Computed values

According to r2SCAN, InPF6 (R-3m) has a volume of 14.8 Å3/atom.
According to r2SCAN, PbCuIO6 (P312) has a volume of 13.8 Å3/atom.
According to r2SCAN, TiRh3H (titanium rhodium hydride) (Pm-3m) has a volume of 11.6 Å3/atom.
According to r²SCAN+rVV10, SrHfS2 (P63/mmc) has a volume of 20.6 Å3/atom.
At the PBE level, Ba2ScWO6 (Fm-3m) shows a volume of 14.0 Å3/atom.
At the r²SCAN+rVV10 level, LaV2Ru2Ge (lanthanum vanadium ruthenium germanide) (Cmcm) shows a volume of 17.7 Å3/atom.
At the r2SCAN level, Mn3GaAs (manganese gallium arsenide) (P4/nmm) shows a volume of 15.1 Å3/atom.
At the r2SCAN level, CaNi2Ge (calcium nickel germanide) (P63/mmc) shows a volume of 17.4 Å3/atom.
At the r²SCAN+rVV10 level, B2 ScCu (Pm-3m) shows a volume of 16.8 Å3/atom. Experiment gives it a volume of 17.26 Å³/atom (diffraction).
At the r2SCAN level, NaCuS (sodium copper sulfide) (Pnma) shows a volume of 22.3 Å3/atom.
According to r²SCAN+D4, TiI2F2 (I4/mmm) has a volume of 25.8 Å3/atom.
At the PBE level, intermetallic Ir2FeGa (Fm-3m) shows a volume of 13.9 Å3/atom.
At the r2SCAN level, Sc2NH3 (P-3m1) shows a volume of 8.1 Å3/atom.
According to r2SCAN, Ta3Fe2Si3 (tantalum iron silicide) (Cmcm) has a volume of 13.7 Å3/atom.
At the r²SCAN+U level, Ni2F5 (nickel fluoride) (C2221) shows a volume of 10.6 Å3/atom.
According to PBE, LiOsO4 (I-4) has a volume of 25.6 Å3/atom.